cubic NaBaSnBiO6 (space group F-43m, no. 216) | r2SCAN meta-GGA | ΔH_f -1.78 eV atom⁻¹
rhombohedral BiInSb2Te6 (space group R3m, no. 160) | DFT-LDA | elastic stiffness coefficient c33 49.34 GPa | elastic stiffness coefficient c44 12.73 GPa
orthorhombic ordered ZrSn0.5Ge0.5O4 (space group Cmm2, no. 35) | rSCAN | ΔH_f -2.76 eV atom⁻¹
tetragonal PdF2 (palladium(II) fluoride) (space group P4_2/mnm, no. 136), using the CoF2 cell parameters | MACE-MPA-0 (machine-learned potential) | lowest Γ-point phonon frequency excluding acoustic modes (imaginary reported as negative) -116.6 cm^-1
trigonal selenium (space group P3_221, no. 154) | PBE+D3 (remark: doubtful: it relaxed to a cell whose proportions differ from the given one's by over 8%) | V/N 25.7 Å³/atom [measured: volume = 26.10 Å³/atom (diffraction)]
TiNbCSi (space group R3m) | MACE-MPA-0 (machine-learned potential) | V/N 13.7 Å³/atom
monoclinic CoNi3Si8 (space group C2/m, no. 12), -0.75% equibiaxial strain in (010) | GFN1-xTB (tight binding) | V/N 14.5 Å³/atom
HfWN2 (space group P-6m2), +2.4% biaxial strain in the (0001) plane, other dimensions held | r2SCAN meta-GGA | electronic DOS in a window of about ±0.2 eV centered on the Fermi energy 0.256 states/eV per atom | average Fermi velocity 2.623 10⁵ m/s | strain-induced change in total energy 28.76 meV atom⁻¹ | average in-plane stress (σ_xx + σ_yy)/2 (tensile > 0) 17.04 GPa
tetragonal TiWRu2 (space group P4/mmm, no. 123) | SCAN | electronic DOS in a window of about ±0.2 eV centered on the Fermi energy 0.622 states/eV per atom | average Fermi velocity 4.954 10⁵ m/s
monoclinic BaFe2GeO6 (space group Cc, no. 9) | PBE+U | net magnetization 0.00 μB/atom
rock salt lanthanum monotelluride (space group Fm-3m, no. 225) | DFT (PBE) | V/N 34.1 Å³/atom [measured: volume = 33.22 Å³/atom (diffraction)]
orthorhombic Pt5PdGe2Si (space group Amm2, no. 38) | LAK (remark: doubtful: it includes the strain energy of another functional's geometry) | ΔH_f -0.49 eV atom⁻¹
K2NiF4-type barium orthostannate, +3% equibiaxial strain in (110) | MACE-MPA-0 (machine-learned potential) | strain-induced change in total energy 17.03 meV atom⁻¹ | average in-plane stress (σ_xx + σ_yy)/2 (tensile > 0) 4.928 GPa
monoclinic Mg2Sb2O7 (space group C2/m, no. 12) | HSE06@PBE | computed bandgap 4.07 eV
monoclinic ordered Na0.75Li0.25NbO3 (space group C2, no. 5), -0.75% equibiaxial strain in (001) | PET-MAD-S 1.6 (machine-learned potential) | V/N 13.2 Å³/atom
tetragonal HfGeSi4N8 (space group I-4, no. 82) | DFT (PBEsol) | V/N 10.7 Å³/atom